rVV10 gives monoclinic Hf5S7Se3 (Cm) an atomic volume of 23.7 Å³/atom.

HSE06 predicts that monoclinic lithium orthoantimonate (Li3SbO4) (P2/c) has an atomic volume of 9.4 Å³/atom. In experiments on it, the volume is 9.49 Å³/atom (293 K, diffraction).

MACE-MPA-0 (machine-learned potential) predicts that rhombohedral TaRuCuPt3 (R3m) has an atomic volume of 15.4 Å³/atom.

PBEsol gives tetragonal Ag5Al2 (I4/mmm) an atomic volume of 16.1 Å³/atom.

r2SCAN+SOC predicts that tetragonal LLF (LiLuF4) (I41/a) has an atomic volume of 11.4 Å³/atom.

r2SCAN+D3(BJ)-ATM predicts that ScCuSe2 (P3m1) has an atomic volume of 20.6 Å³/atom.

PBEsol gives monoclinic Ba5SnS6 (C2/m) an atomic volume of 30.4 Å³/atom.

LDA predicts that wakefieldite (yttrium orthovanadate) has an atomic volume of 12.7 Å³/atom. As measured, it has a volume of 13.28 Å³/atom (diffraction).

PBEsol predicts that monoclinic Ag3Zn3Al2 (C2/m) has an atomic volume of 15.7 Å³/atom.

PBEsol gives orthorhombic Co3IrAlGa3 (Pmmm) an atomic volume of 12.1 Å³/atom.

PET-OMAD-S (machine-learned potential) gives rhombohedral GaAlP2 (R-3m) an atomic volume of 20.5 Å³/atom.

r²SCAN predicts that antiperovskite Ba3SnO (Pm-3m) has an atomic volume of 32.7 Å³/atom. As measured, it has a volume of 32.34 Å³/atom (diffraction).